[DFT-r2SCAN] ordered HgS₀.₂Se₀.₂Te₀.₆ [R3m], uniaxial strain ∥ [0001]: -2%: cell volume per atom = 32.1 A^3/atom
[DFT-r2SCAN] Sc₂ZnSnO₆ [R3], uniaxial strain ∥ [0001]: -1%: cell volume per atom = 11.5 A^3/atom
[DFT-PBEsol] Hf4Cr [I4/m]: cell volume per atom = 19.3 A^3/atom
[PET-OMAD-S (machine-learned potential)] HgTlAlSeTe₃ [P1]: cell volume per atom = 31.5 A^3/atom
[DFT-r2SCAN] ScFeB₂O₆ [R3̄] (remark: not the ground state): cell volume per atom = 9.5 A^3/atom
[DFT (LDA)] Zr₄ZnInN₂ [P6̄m2]: cell volume per atom = 16.1 A^3/atom
[DFT-PBEsol] ordered ScTe₀.₅Se₁.₅ [P1]: cell volume per atom = 24.7 A^3/atom
[PET-MAD-S 1.6+D3(BJ) (machine-learned potential)] SrCa₅Sb₃At₃ [Cm], at a pressure of 6 GPa: cell volume per atom = 30.8 A^3/atom
[DFT (LDA)] TlRbSe [F4̄3m]: cell volume per atom = 35.8 A^3/atom
[AM05] silver aluminum ditelluride (AgAlTe₂) [I4̄2d], (110)-plane biaxial strain: +0.8%: cell volume per atom = 30.5 A^3/atom [experimental value: unstrained AgAlTe2 (I-42d): volume 29.31 Å³/atom (diffraction)]
[SCAN+rVV10] Ti₂HgCl₄ [C2/m], at a pressure of 2 GPa: cell volume per atom = 22.2 A^3/atom
[DFT-PBEsol] Rb₄MgP₂ [R3̄m]: cell volume per atom = 39.7 A^3/atom